PBEsol run on neptunium tetrafluoride (#141) finished: volume = 15.6 Å³ per atom
PBEsol run on Hf5MoNi4 (#123) finished: volume = 16.0 Å³ per atom
PET-OMat-S (machine-learned potential) run on GdPdAl (#62) finished: volume = 20.6 Å³ per atom
BEEF-vdW run on ordered Fe3Ga0.5In0.5 (#123) finished: volume = 13.2 Å³ per atom
PET-OMat-S (machine-learned potential) run on ordered AlAs0.75Sb0.25 (#160), uniaxially strained by -2% along [0001] finished: volume = 24.8 Å³ per atom
PBEsol run on CsNaZn3O4 (#8) finished: volume = 14.1 Å³ per atom
SevenNet-0 (machine-learned potential) run on LiAgF2 (#51) (remark: doubtful: it relaxed to a cell whose proportions differ from the given one's by over 8%) finished: volume = 13.6 Å³ per atom
r²SCAN run on NpI3 (P63/m) finished: volume = 39.3 Å³ per atom
HISS run on N-niobium pentoxide, +2% equibiaxial strain in (001) finished: volume = 14.3 Å³ per atom [measured: unstrained Nb2O5 (C2/c): volume = 11.91 Å³/atom (diffraction)]
EAM (force field) run on W3Ni4 (#139) (remark: doubtful: it relaxed to a cell whose proportions differ from the given one's by over 8%) finished: volume = 13.5 Å³ per atom
PBEsol run on CuCd2GaS4 (#121) finished: volume = 21.4 Å³ per atom
r²SCAN run on LaPt4In (Cmmm) finished: volume = 19.6 Å³ per atom
PBEsol run on Ba4MgZn3Ge4 (#44) finished: volume = 27.5 Å³ per atom
MACE-MPA-0 (machine-learned potential) run on ordered Zr0.5Ti2.5N4 (#65) finished: volume = 10.9 Å³ per atom
PBEsol run on Mg2Cd3AuCu2 (#21) finished: volume = 16.9 Å³ per atom
SevenNet-l3i5 (machine-learned potential) run on ZrCo5 (F-43m) finished: volume = 12.8 Å³ per atom